Simulation summary

compound & space group & method & remark & result & expt. \\
\hline
NaBaAlF6 & F-43m & r2SCAN meta-GGA & - & theoretical band gap 8.31 eV & - \\
NaOH·4H2O & Amm2 & r²SCAN+rVV10 & - & volume 8.8 Å³/atom & - \\
Au4PdEu & R3m & r2SCAN meta-GGA & - & largest atomic moment 6.76 μB; magnetisation 0.68 T; size of the spin polarisation at Fermi level 59 %; lead of parallel spins over the best other order 4 meV per magnetic atom & - \\
PbCdFr2Po4 & C2 & r²SCAN+rVV10 & - & net moment 0.00 μB/atom & - \\
marcasite-type RuP2 & - & DD-r²SCANH with spin-orbit coupling & - & theoretical band gap 0.88 eV & band gap 1.0 eV (powder, 300 K, handbook value) \\
ZrLaSbO6 & P312 & DFT (PBE) & - & volume 14.8 Å³/atom & - \\
Ni2HgTe3 & P-3m1 & r²SCAN+rVV10 & - & density 8.67 g/cm³; energy above competing phases -18 meV/atom; cohesive energy 3.23 eV/atom; states at Fermi level 0.23 per eV per atom & - \\
Cr3Si2O7 & P-3m1 & r²SCAN+U & - & volume 14.7 Å³/atom & - \\
Ga3Pt4Pd & Cmmm & DFT (PBE) & - & density 14.98 g/cm³; cohesive energy 4.79 eV/atom; states at Fermi level 0.31 per eV per atom & - \\
ordered In0.2Al0.8P & C2 & r²SCANh & - & theoretical least direct gap 2.36 eV; density 2.93 g/cm³; energy above competing phases 7 meV/atom & - \\
AuScF6 & P-1 & r²SCAN+rVV10 & - & bulk modulus 25 GPa & - \\
WBa2Li2O6 & R-3m & HSE06 hybrid DFT & - & energy of formation -2.50 eV/atom & - \\
PdNa2I4 & P4/m & r²SCAN+rVV10 & - & net moment 0.00 μB/atom & - \\
Pt2MgSc2 & P4/mbm & the RPA on formation and cohesion (on PBEsol's orbitals) & - & formation energy by the RPA -1.02 eV per atom & - \\
Mn2BaF6 & C2/m & r²SCAN+U & - & net moment 0.00 μB/atom & - \\
Nb2BaKO6 & P4/mmm & r2SCAN meta-GGA & - & net moment 0.00 μB/atom & - \\
MoCrO4 & C2/m & r2SCAN meta-GGA & - & largest atomic moment 2.29 μB; magnetisation 0.00 T; lead of parallel spins over the best other order -42 meV per magnetic atom & - \\
Ba3Ra2Br10 & Immm & r²SCAN+rVV10 & - & volume 38.6 Å³/atom & - \\
VFeO4-IV & - & DFT (PBE) & - & energy of formation -1.81 eV/atom & VFeO4 (P-1): formation enthalpy -277.72 kcal/mol (298 K) \\
MnAc2SiO6 & Fm-3m & r2SCAN meta-GGA & - & energy of formation -3.18 eV/atom & - \\
Mo2MnO7 & R-3m & r²SCAN+U & the magnetic order is undecided & largest atomic moment 4.21 μB; magnetisation 0.27 T; lead of parallel spins over the best other order 0.0 meV per magnetic atom & - \\
MoReB & Fmmm & r2SCAN meta-GGA & - & density 13.78 g/cm³; cohesive energy 6.76 eV/atom; states at Fermi level 0.56 per eV per atom & - \\
Ru3ThSi2 & P6/mmm & r2SCAN meta-GGA & - & energy of formation -0.77 eV/atom & - \\
CrCl & C2/m & r²SCAN+rVV10 & - & density 3.73 g/cm³; cohesive energy 3.37 eV/atom & - \\